Calculated properties

Formula & Symmetry & System & Method & Average volume per atom [Å³ per atom] & measured \\
\hline
ordered KI0.25Cl0.25Br0.5 & I-4, tetragonal & - & WC & 49.6 & - \\
Fe2Ni3Cu & P4/mmm & - & SevenNet-l3i5 (machine-learned potential) & 11.5 & - \\
Al7Rh & P4/mmm, tetragonal & - & r²SCAN & 15.1 & - \\
ordered Sc0.75In0.25N & I4/mmm, tetragonal & at a pressure of 1.5 GPa & r²SCAN & 11.7 & - \\
ordered Ga0.8Al0.2P0.4As0.6 & R3m, rhombohedral & - & r²SCAN & 21.8 & - \\
Na3SbS2Se2 & Fmm2, orthorhombic & - & HSE06 & 25.4 & - \\
AuSbSn & F-43m, cubic & - & LDA & 24.7 & - \\
Sn2InPdBa & I4mm, tetragonal & - & SG4 & 26.3 & - \\
ordered Mg0.5Cd0.5S & I-42d, tetragonal & - & LDA & 22.8 & - \\
PbCd4Te5 & R3m, rhombohedral & - & HSE06 & 37.6 & - \\
InGaAsBi & I212121, orthorhombic & - & WC & 29.7 & - \\
KAsTe2 & R3m, rhombohedral & - & PET-OMAD-S (machine-learned potential) & 31.6 & - \\
ordered Ca2NCl0.5I0.5 & P-6m2, hexagonal & uniaxial [11-20] strain of -1% & PBEsol & 20.1 & - \\
Cu2BaO2 & I41/amd, tetragonal & - & r²SCAN & 16.5 & volume = 16.48 Å³/atom (diffraction) \\
AlPdZrLi & F-43m, cubic & - & WC & 15.7 & - \\
Ga5P2Sb3 & R3m & - & GAM & 27.1 & - \\